{"compound": "body-centered cubic sodium", "method": "GGA-PBE", "volume [Å³ per atom]": 37.0, "experimental value": "volume 39.49 Å³/atom (293 K, diffraction)"}
{"compound": "Cs2In2(Te4O10)(TeO3)2", "space_group": "P-1", "method": "AM05", "volume [Å³ per atom]": 18.7, "experimental value": "volume 17.95 Å³/atom (298 K, diffraction)"}
{"compound": "rock-salt SmTe", "space_group": "Fm-3m", "system": "4f electrons in the valence", "method": "PBE0", "isotropic shear modulus [GPa]": 23.0, "isotropic Young's modulus [GPa]": 56.4, "isotropic Poisson's ratio": 0.223, "elastic constant C11 [GPa]": 85.4, "elastic constant C12 [GPa]": 8.3, "elastic constant C13 [GPa]": 8.3}
{"compound": "C14 Laves phase TaFe2", "method": "HSEsol", "lattice constant a [Å]": 4.892, "lattice constant c [Å]": 7.929, "experimental value": "a = 4.81, c = 7.86 Å (C14)"}
{"compound": "Ba5Ta4O15", "space_group": "P-3m1", "method": "r2SCAN meta-GGA", "lattice constant a [Å]": 5.812, "lattice constant c [Å]": 11.887, "experimental value": "a = 5.776, c = 11.82 Å (5H)"}
{"compound": "nickel sulfate", "space_group": "Cmcm", "method": "AM05", "theoretical least direct gap [eV]": 0.81}
{"compound": "m-lithium zirconate", "method": "RPBE", "volume [Å³ per atom]": 10.8}
{"compound": "corundum-type Ti2O3", "space_group": "R-3c", "method": "BLYP", "spin moment of Ti [μB]": 0.00}
{"compound": "olivine-type lithium nickel phosphate", "method": "RPBE", "theoretical band gap [eV]": 1.51, "experimental value": "optical gap 5.1 eV (powder, main absorption edge in diffuse reflectance)"}
{"compound": "barium nickel fluoride", "space_group": "Cmc21", "system": "at the r2SCAN-D3 optimized geometry", "method": "HSE06 hybrid DFT", "remark": "on the structure from r²SCAN+D3, of the electrons alone, at long wavelengths", "refractive index": 1.55, "birefringence": 0.0396}
{"compound": "Bi4O3(BO3)2", "space_group": "P21/c", "method": "r2SCANh", "lattice constant a [Å]": 11.104, "lattice constant b [Å]": 6.640, "lattice constant c [Å]": 11.050, "cell angle β [degrees]": 91.01}
{"compound": "Ti5Si3", "space_group": "P63/mcm", "method": "r2SCAN+rVV10", "net magnetic moment [μB per atom]": 0.00}
{"compound": "YAG (Y3Al5O12)", "space_group": "Ia-3d", "method": "RPBE", "theoretical band gap [eV]": 4.67, "experimental value": "optical gap 6.9 eV (295 K, host exciton peak)"}
{"compound": "gray antimony (Sb)", "method": "rVV10", "isotropic shear modulus [GPa]": 22.6, "isotropic Young's modulus [GPa]": 55.8, "isotropic Poisson's ratio": 0.236, "elastic constant C11 [GPa]": 86.3, "elastic constant C12 [GPa]": 22.6, "elastic constant C13 [GPa]": 21.4, "experimental value": "shear modulus 20.6 GPa, Young's modulus 75.8 GPa, Poisson's ratio 0.251, C11 99.4 GPa (single crystal, 298 K), C12 32.2 GPa (α-As type), C13 26.4 GPa (single crystal, ultrasonic pulse echo)"}
{"compound": "lithium hydride", "space_group": "Fm-3m", "method": "r2SCAN meta-GGA", "highest phonon at Γ with LO-TO splitting [cm⁻¹]": 1130, "LO phonon at Γ [cm⁻¹]": 1130, "experimental value": "zone-centre LO phonon 140 meV"}
{"compound": "half-Heusler ErPdSb", "method": "rev-vdW-DF2", "lattice constant a [Å]": 6.518, "experimental value": "a = 6.472 Å (single crystal, single-crystal X-ray diffraction)"}
{"compound": "Ag2GeS3", "space_group": "Cmc21", "method": "PBE+D3", "lattice constant a [Å]": 11.691, "lattice constant b [Å]": 6.968, "lattice constant c [Å]": 6.460, "experimental value": "a = 11.79, b = 7.075, c = 6.342 Å (powder XRD refinement, on the paper's own axes)"}
{"compound": "B1 zirconium carbide", "method": "HSEsol", "volume [Å³ per atom]": 12.7, "experimental value": "volume 12.98 Å³/atom (298 K, diffraction)"}
{"compound": "1T-nickel ditelluride", "space_group": "P-3m1", "method": "GGA-PBEsol", "formation energy [eV per atom]": -0.26, "experimental value": "formation enthalpy -21 kcal/mol, or -0.304 eV/atom (298 K)"}
{"compound": "Heusler Ni2TiGa", "method": "HSE06 hybrid DFT", "lattice constant a [Å]": 5.835, "experimental value": "a = 5.88 Å (diffraction)"}
{"compound": "AlB2-type manganese diboride", "space_group": "P6/mmm", "method": "vdW-DF2", "longitudinal speed of sound [km/s]": 8.51, "transverse speed of sound [km/s]": 5.08, "Debye temperature [K]": 818, "experimental value": "Debye temperature 632 K (calorimetric, low-temperature specific heat)"}
{"compound": "L12 YPt3", "space_group": "Pm-3m", "method": "HSE06 hybrid DFT", "volume [Å³ per atom]": 17.1, "experimental value": "volume 16.93 Å³/atom (diffraction)"}
{"compound": "1T-vanadium diselenide", "space_group": "P-3m1", "method": "SCAN", "net magnetic moment [μB per atom]": 0.36}
{"compound": "CsCeCdSe3", "space_group": "Cmcm", "method": "DFT-LDA", "net magnetic moment [μB per atom]": 0.17}